Simulation summary

Measurements on LiBO2 (P21/c) find an optical gap of 7.56 eV (vacuum-UV transmission cutoff). With HSE06, we obtain for lithium metaborate (LiBO2) in C2/m a calculated lowest direct bandgap of 7.08 eV.
Calculations on ScNbN2 in I41/amd with r²SCAN yield a cell volume per atom of 10.9 A^3/atom.
With Meep, on r2SCAN, we obtain for BaLa2O2 in I4/mmm a WGP ER (λ = 365 nm) of 3.8 dB and a WGP transmittance at 365 nm of 58 %.
With GGA-PBEsol, we obtain for CdPt3O4 in Pm-3n a cell volume per atom of 12.1 A^3/atom.
With r²SCAN, we obtain for BaLa4Si3O13 in P63 a calculated lowest direct bandgap of 5.17 eV.
Experimentally, Li2O2 (P63/mmc) has an optical gap of 3.0 eV (powder, 295 K, UV/Vis diffuse reflectance). Calculations on hexagonal dilithium peroxide with HSE06 yield a calculated lowest direct bandgap of 4.40 eV.
Calculations on WMoO4 in P-421m with r2SCAN+U yield a Λ50 (r2SCAN+U phonon BTE, 300 K) of 144.0 nm and a 4-phonon to total scattering rate ratio τ_4ph⁻¹/τ_tot⁻¹ for heat-carrying modes (phonon BTE, r2SCAN+U, 300 K) of 2.5 %.
Calculations on the (102) surface of FeNi2 in I4/mmm with r²SCAN yield a surface formation energy of 2.41 J m-2.
With r²SCAN, we obtain for SrBiCoTiO6 in P4mm a theoretical density of 6.39 g/cm³, a decomposition energy (negative if stable) of 66 meV atom⁻¹ and an energy of cohesion of 5.37 eV per atom.
With r²SCAN, we obtain for Sn3As4 in P-43m a calculated lowest direct bandgap of 0.87 eV.
With r²SCAN, we obtain for Cs3Ga2(AsO4)3 in Cm a cell volume per atom of 19.0 A^3/atom.
Calculations on MgNb2Co3Sb3 in Imm2 (temperature: 300) with Boltzmann equation in r2SCAN yield an average lattice thermal conductivity at room temperature from the Boltzmann transport equation with r2SCAN of 13.27 W/m-K, a lattice thermal conductivity along the least conductive direction at room temperature (BTE, r2SCAN) of 11.43 W/m-K, a max-to-min anisotropy ratio of the phonon thermal conductivity at room temperature from r²SCAN BTE calculations of 1.29, an average frequency-normalised phonon linewidth at room temperature (Boltzmann transport, r2SCAN) of 0.53 % and a Wigner coherence term as a fraction of the total lattice thermal conductivity at room temperature (r2SCAN, Boltzmann transport) of 1.32 %.
With r²SCAN, we obtain for FeSbAs in Pmn21 a maximum atomic magnetic moment μ_max of 1.86 Bohr magnetons, a μ_0M_s of 0.00 T, an unsigned degree of spin polarisation at EF of 0.00 % and a ferromagnetic stabilization energy relative to the lowest competing magnetic order of -16 meV per magnetic atom.
Calculations on Pb3BiNiNb3O13 in P3_1 with r²SCAN yield a magnetization M of 0.00 Bohr magnetons per atom.
As measured, FeAs2 (Pnnm) has a band gap of 0.2 eV (marcasite, single crystal, electrical resistivity). Calculations on FeAs2 in Pnnm with HSE06 yield a calculated Eg of 1.31 eV.
With r2SCAN, with independent particles, we obtain for Sc3Ru4Sn in Im-3m (gap: HSE06, wavelength: 365, period: 100, width: 30, height: 150) a film n at 365 nm of 3.93 and an Im(ñ) of the film at 365 nm of 2.45.
Calculations on MgZn4InAlO8 in R3m with r2SCAN, averaged at 300 K, over all directions yield an average hole effective mass of 2.02 m0.
With Boltzmann equation in r2SCAN+D4, we obtain for GeSiAs in R-3m (temperature: 300) an average lattice thermal conductivity at room temperature from the Boltzmann transport equation with r2SCAN of 38.10 W/m-K, a vdW-corrected r2SCAN phonon thermal conductivity κph in the direction of poorest heat conduction at room temperature of 3.37 W/m-K, a max-to-min anisotropy ratio of the phonon thermal conductivity at room temperature from r²SCAN BTE calculations of 16.47, a mean relative phonon linewidth at room temperature (dispersion-corrected r2SCAN) of 0.4 % and a Wigner coherence term as a fraction of the total lattice thermal conductivity at room temperature (r2SCAN, Boltzmann transport) of 0.00 %.
Calculations on NaFeS2 in I-42d with r²SCAN yield a maximum atomic magnetic moment μ_max of 3.42 Bohr magnetons, a μ_0M_s of 0.00 T and a ferromagnetic stabilization energy relative to the lowest competing magnetic order of -503 meV per magnetic atom.
Calculations on Bi12SiO20 in I23 (wavelength: 248, thickness: 2000, diameter: 50, bias: 3, gap: HSE06, bands: semilocal) with HSE06, with r2SCAN's spin-orbit correction yield a calculated photodiode band gap of 3.31 eV.
Experiment gives AgO (P21/c) a density of 7.4 g/cm³ (pycnometer). With HSE06, we obtain for argentic oxide (AgO) in P4_2/mmc a theoretical density of 7.04 g/cm³ and a decomposition energy (negative if stable) of 236 meV atom⁻¹.
Calculations on MgZn2N2 in C2/m with HSE06 yield a cell volume per atom of 12.7 A^3/atom.
With HSE06, we obtain for nickel(II) bromate (Ni(BrO3)2) in P3 (temperature: 300) (remark: without scattering by spins) a lattice thermal conductivity along the most conductive direction at room temperature from the Boltzmann transport equation with HSE06 of 1.29 W/m-K, a HSE06-BTE average κ_lat at room temperature with no isotope scattering of 1.07 W/m-K, a lattice thermal conductivity along the a axis at room temperature from the Boltzmann transport equation with HSE06 of 1.29 W/m-K, a κL along b at room temperature (BTE, HSE06) of 1.29 W/m-K and a HSE06 κph(300 K) along the crystallographic c axis from the Peierls–Boltzmann equation of 0.63 W/m-K.
Calculations on BaSr7Ac8Ga8Ti8O48 in F-43m with PBE0 yield a cell volume per atom of 12.1 A^3/atom.